Calculated properties

formula  space group  method  result  observed
Fe4HfZr  F-43m, #216  DFT (r2SCAN)  maximum local moment m_max 2.48 μ_B; saturation magnetization 0.96 T; absolute spin polarisation at the Fermi level 7 %; FM stabilisation energy against the most favourable competing order 162 meV per magnetic atom  -
Li4N2O  P4/mmm, #123  DFT (r2SCAN)  maximum local moment m_max 0.39 μ_B; saturation magnetization 0.00 T; FM stabilisation energy against the most favourable competing order -24 meV per magnetic atom  -
Al6Ni5O14  Cmmm, #65  DFT (r2SCAN)  maximum local moment m_max 1.60 μ_B; saturation magnetization 0.00 T; FM stabilisation energy against the most favourable competing order -125 meV per magnetic atom  -
Ni11O12  P3112  r2SCAN+U  maximum local moment m_max 1.67 μ_B; saturation magnetization 0.22 T; FM stabilisation energy against the most favourable competing order -45 meV per magnetic atom  -
MoSi2-type Al2Fe  -  DFT (r2SCAN)  maximum local moment m_max 0.91 μ_B; saturation magnetization 0.00 T; absolute spin polarisation at the Fermi level 0.00 %; FM stabilisation energy against the most favourable competing order -17 meV per magnetic atom  -
MnCo3  P4/mmm  DFT (r2SCAN)  maximum local moment m_max 3.45 μ_B; saturation magnetization 2.31 T; absolute spin polarisation at the Fermi level 59 %; FM stabilisation energy against the most favourable competing order 135 meV per magnetic atom  Co0.75Mn0.25 (alloy, Fm-3m): ordered moment = 0.6 μB (for Co, average moment), saturation moment per atom = 0.5 μB (magnetisation)
FeNiB2  Pmn21  DFT (r2SCAN)  maximum local moment m_max 1.70 μ_B; saturation magnetization 0.00 T; absolute spin polarisation at the Fermi level 0.00 %; FM stabilisation energy against the most favourable competing order -38 meV per magnetic atom  -
γ′-Fe3NPd  -  DFT (r2SCAN)  maximum local moment m_max 2.70 μ_B; saturation magnetization 1.80 T; absolute spin polarisation at the Fermi level 80 %; FM stabilisation energy against the most favourable competing order 115 meV per magnetic atom  -
Bi2MnFeO6  P1  hybrid DFT (HSE06)  maximum local moment m_max 3.91 μ_B; saturation magnetization 0.09 T; FM stabilisation energy against the most favourable competing order -64 meV per magnetic atom  -
nickel(II) tellurite  Pnma, #62  r2SCAN+U  maximum local moment m_max 1.70 μ_B; saturation magnetization 0.00 T; FM stabilisation energy against the most favourable competing order -24 meV per magnetic atom  ordered moment = 1.88 μB (for Ni, along b, 2.5 K, neutron powder diffraction)
BiCrMoO6  Pna2_1, #33  r2SCAN+U  maximum local moment m_max 2.36 μ_B; saturation magnetization 0.00 T; FM stabilisation energy against the most favourable competing order -4 meV per magnetic atom  -
NiO4Pt  I4_1md, #109  r2SCAN+U  maximum local moment m_max 1.33 μ_B; saturation magnetization 0.44 T; absolute spin polarisation at the Fermi level 8 %; FM stabilisation energy against the most favourable competing order 38 meV per magnetic atom  -